{"formula": "rock-salt KCl", "sg": "Fm-3m", "xc": "B3LYP", "highest Γ-point phonon frequency including LO-TO splitting [cm⁻¹]": 199, "LO(Γ) frequency [cm⁻¹]": 199, "experimental value": "zone-centre LO phonon = 205 cm⁻¹"}
{"formula": "ilmenite iron(II) titanate", "xc": "revPBE+D3", "net magnetic moment μ [μB/atom]": 0.80}
{"formula": "NaCl-type cerium monosulfide", "xc": "rev-vdW-DF2", "formation energy [eV/atom]": -2.13, "experimental value": "formation enthalpy = -459.4 kJ/mol (298 K)"}
{"formula": "monoclinic nickel phosphorus trisulfide", "sg": "C2/m", "case": "cell and ions relaxed in r2SCAN+rVV10", "xc": "B3LYP", "calculated direct gap E_g^dir [eV]": 3.08, "experimental value": "optical gap = 1.8 eV (roughly, the onset of absorption above weak d–d peaks, between 10 and 400 K, by spectroscopic ellipsometry, on a single crystal)"}
{"formula": "Heusler Ni2HfSn", "xc": "AM05", "lattice parameter along the a axis [Å]": 6.190, "experimental value": "a = 6.24 Å (diffraction)"}
{"formula": "cubic yttrium oxide", "sg": "Ia-3", "xc": "r²SCAN", "shear modulus of a randomly oriented polycrystal [GPa]": 66.2, "isotropic transverse contraction ratio": 0.306, "C11 [GPa]": 222, "C33 [GPa]": 222, "C44 [GPa]": 74.7, "C66 [GPa]": 74.7, "experimental value": "shear modulus = 66.3 GPa (cubic), Poisson's ratio = 0.3, C11 = 223.6 GPa (single crystal, 295 K, Brillouin spectroscopy), C44 = 74.6 GPa (cubic)"}
{"formula": "zircon-type yttrium phosphate", "xc": "BLYP", "highest Γ-point phonon frequency including LO-TO splitting [cm⁻¹]": 1114}
{"formula": "RbTiO(PO4)", "sg": "Pna21", "xc": "rev-vdW-DF2", "shear modulus of a randomly oriented polycrystal [GPa]": 51.9, "isotropic modulus of elasticity E [GPa]": 129, "isotropic transverse contraction ratio": 0.246, "C11 [GPa]": 158, "C12 [GPa]": 41.6, "C13 [GPa]": 46.5}
{"formula": "AlOCl", "sg": "Pmmn", "xc": "SCAN", "formation energy [eV/atom]": -2.67, "experimental value": "formation enthalpy = -794.8 kJ/mol (powder, 298 K, solution calorimetry)"}
{"formula": "δ-vanadium nitride", "xc": "HSEsol", "average volume per atom [A^3/atom]": 8.9, "experimental value": "volume = 8.77 Å³/atom (diffraction)"}
{"formula": "orthorhombic YNiSi3", "sg": "Cmmm", "xc": "HSE06+D3", "average volume per atom [A^3/atom]": 15.4, "experimental value": "YNiSi3 (Amm2): volume = 16.59 Å³/atom (diffraction)"}
{"formula": "T′-Nd2CuO4", "sg": "I4/mmm", "xc": "optB88-vdW", "lattice parameter along the a axis [Å]": 3.970, "length of lattice vector c [Å]": 12.277, "experimental value": "a = 3.941, c = 12.163 Å (Nd2CuO4 type (T'))"}
{"formula": "monoclinic strontium aluminate", "sg": "P2_1", "xc": "BEEF-vdW", "average volume per atom [A^3/atom]": 14.3, "experimental value": "volume = 13.71 Å³/atom (diffraction)"}
{"formula": "Cs2HfF6", "sg": "P-3m1", "xc": "revPBE", "remark": "without LO-TO splitting", "highest Γ-point phonon frequency [cm⁻¹]": 542}
{"formula": "face-centered cubic gold", "xc": "OFR2", "shear modulus of a randomly oriented polycrystal [GPa]": 19.3, "isotropic modulus of elasticity E [GPa]": 55.8, "isotropic transverse contraction ratio": 0.444, "C11 [GPa]": 181, "C12 [GPa]": 159, "C13 [GPa]": 159, "experimental value": "shear modulus = 27 GPa, Young's modulus = 79 GPa (fcc, 293 K, annealed), Poisson's ratio = 0.42 (fcc), C11 = 186 GPa (fcc, single crystal, 298 K), C12 = 157 GPa (single crystal, 298 K, adiabatic)"}
{"formula": "Yb2Ti2O7", "sg": "Fd-3m", "xc": "r2SCANh", "shear modulus of a randomly oriented polycrystal [GPa]": 116, "isotropic modulus of elasticity E [GPa]": 295, "isotropic transverse contraction ratio": 0.271, "C11 [GPa]": 386, "C12 [GPa]": 129, "C13 [GPa]": 129}
{"formula": "monoclinic LiSrBO3", "sg": "P2_1/c", "xc": "SCAN", "average volume per atom [A^3/atom]": 11.6, "experimental value": "volume = 11.64 Å³/atom (diffraction)"}
{"formula": "orthorhombic Ba2BiInS5", "sg": "Cmc2_1", "xc": "HSE06", "formation energy [eV/atom]": -1.39}
{"formula": "perovskite KCuF3", "sg": "I4/mcm", "xc": "PBE+D3", "spin magnetic moment of Cu [μ_B]": 0.60, "experimental value": "ordered moment = 0.49 μB (for Cu, neutron diffraction)"}
{"formula": "cubic Ca3Al2Si3O12", "sg": "Ia-3d", "xc": "PBEsol", "calculated band gap [eV]": 5.13}
{"formula": "D024 ZrPd3", "sg": "P6_3/mmc", "xc": "r²SCAN", "average volume per atom [A^3/atom]": 16.0, "experimental value": "volume = 15.74 Å³/atom (diffraction)"}
{"formula": "SmCrO3", "sg": "Pnma", "xc": "r2SCAN+D3", "remark": "4f levels left out", "calculated band gap [eV]": 2.50}
{"formula": "tetragonal Tl2CdSnSe4", "sg": "I-42m", "xc": "r2SCAN+D3", "formation energy [eV/atom]": -0.57}
{"formula": "zinc-blende AlAs", "sg": "F-43m", "xc": "PBEsol", "ε_s": 11.5, "experimental value": "static permittivity = 10.06 (zincblende)"}